{"compound": "Hf2TaAu", "space_group": "P4/mmm, no. 123", "method": "optB88-vdW", "electronic DOS in a window of about ±0.2 eV centered on the Fermi energy [states/eV per atom]": 0.873, "⟨v_F⟩ [10⁵ m/s]": 3.971}
{"compound": "Cs2PbCl2At2", "space_group": "I4/mmm, no. 139", "system": "+2% uniaxial strain along [110]", "method": "r2SCAN", "static dielectric constant κ": 11.7}
{"compound": "BiSbIn2O6", "space_group": "Pmn2_1, no. 31", "method": "MACE-MPA-0 (machine-learned potential)", "shear sound speed (polycrystalline) [km/s]": 2.510, "Debye temperature from elastic constants [K]": 346.5}
{"compound": "BaMgPd2Zn2", "space_group": "P-3m1, no. 164", "method": "HSE06", "electronic DOS in a window of about ±0.2 eV centered on the Fermi energy [states/eV per atom]": 0.335}
{"compound": "LiSnAs", "space_group": "R-3m", "method": "PBEsol", "atomic volume [A^3/atom]": 21.8}
{"compound": "fluorite-type PtIn2", "method": "r2SCAN", "remark": "doubtful", "electronic DOS in a window of about ±0.4 eV centered on the Fermi energy [states/eV per atom]": 0.330}
{"compound": "TiVCo2Sb2", "space_group": "P-4m2, no. 115", "method": "r2SCAN", "wavenumber of the lowest-lying optical phonon at the Brillouin zone centre (negative if imaginary) [cm⁻¹]": 94.03}
{"compound": "Ag2Cu", "space_group": "P4/nmm, no. 129", "method": "PET-MAD-S 1.6 (machine-learned potential)", "atomic volume [A^3/atom]": 15.4}
{"compound": "wolframite-type ScNbO4", "space_group": "P2/c", "method": "DD-RSH-CAM", "calculated energy band gap [eV]": 6.30, "measured": "optical gap 4.8 eV (from a fit with excitons, not a Tauc plot, at room temperature, by diffuse reflectance, on a powder)"}
{"compound": "TlBiS2", "space_group": "R-3m", "system": "at 2 GPa", "method": "SCAN", "atomic volume [A^3/atom]": 26.0, "measured": "TlBiS2 (R-3m) at ambient pressure: volume 26.59 Å³/atom (295 K, diffraction)"}
{"compound": "Ba2InGaO5", "space_group": "Ima2, no. 46", "method": "r2SCAN", "remark": "doubtful", "static dielectric constant κ": 16.5}
{"compound": "Ti3Au", "space_group": "Cmcm, no. 63", "system": "on the lattice of Ti3Rh", "method": "HSE06", "electronic DOS in a window of about ±0.2 eV centered on the Fermi energy [states/eV per atom]": 0.544}